At the HSEsol level, TbMnO3 (Pnma) shows an E_form of -3.0 eV/atom.
According to HSEsol, HgF (I4/mmm) has a computed band gap of 2.4 eV.
At the MACE-MPA-0 (a learned potential that was trained on PBE), at its own relaxed structure and not DFT's level, GaCl3 (C2/m) shows a mean atomic volume of 35 Å3/atom. Measurements on GaCl3 (C2/m) find a volume of 29.31 Å³/atom (diffraction).
At the vdW-DF-cx level, rock-salt CrN (Fm-3m) shows a mean atomic volume of 8 Å3/atom. Experiment gives it a volume of 8.92 Å³/atom (diffraction).
According to r2SCAN0, YNi2B2C (I4/mmm) has a polycrystalline shear modulus G of 81.5 GPa, a tensile modulus (isotropic) of 215 GPa, a Poisson's ratio (polycrystalline average) of 0.321, a c11 of 308 GPa, a c12 of 153 GPa and a c13 of 158 GPa. As measured, it has a C11 of 279.4 GPa (77 K, ultrasonic phase method), a C12 of 143.9 GPa (77 K, ultrasonic phase method) and a C13 of 125 GPa (single crystal, 300 K, resonant ultrasound spectroscopy).
At the DFT (PBE) level, antifluorite Li2Te (Fm-3m) shows a lattice parameter a of 6.517 Å. Measurements on it find a = 6.517 Å.
At the r2SCAN+rVV10 level, BaTi5O11 (P2_1/c) shows a lattice parameter a of 7.520 Å, a b of 14.039 Å, a lattice parameter c of 9.898 Å and a ∠(a, c) of 130.23 degrees.
At the B3LYP level, Ag2GeS3 (Cmc2_1) shows an E_form of -0.3 eV/atom. Experimentally, it has a formation enthalpy of -198 kJ/mol (298 K, EMF).
According to revPBE+D3, rock-salt YSb (Fm-3m) has a mean atomic volume of 28 Å3/atom. Experiment gives it a volume of 29.28 Å³/atom (diffraction).
According to PBE0, MnNb2O6 (Pbcn) has a computed band gap of 4.6 eV.
At the HSE06+D3 level, trigonal Se (P3221) (remark: of the electrons alone, at long wavelengths) shows an index of refraction (n) of 3.21 and a Δn of 0.733. When it is measured, the refractive index is 2.9 (hexagonal, at 4000 nm, in the basal plane) and the size of the birefringence is 1.04 (trigonal).
According to BLYP, ZnSe has a bulk modulus K of 48 GPa. Experiment gives it a bulk modulus of 62.4 GPa (zincblende).
At the vdW-DF3-opt2 level, smithsonite (ZnCO3) (R-3c) shows a c33 of 153 GPa, a c44 of 43.3 GPa and a c66 of 69.9 GPa.
At the AM05 level, corundum (Al2O3) shows a bulk modulus K of 241 GPa. When it is measured, the bulk modulus is 254 GPa (corundum (α), 300 K, ruby, 0.05 mol% Cr3+, to 9 GPa).
According to DFT (r2SCAN), kotoite (Mg3(BO3)2) (structure from r2SCAN with the rVV10 vdW correction) has an optical permittivity ε_opt of 2.75.
According to DFT (r2SCAN), ceria (CeO2) (Fm-3m) has a bulk modulus K of 192 GPa. In the lab, it shows a bulk modulus of 220 GPa (fluorite).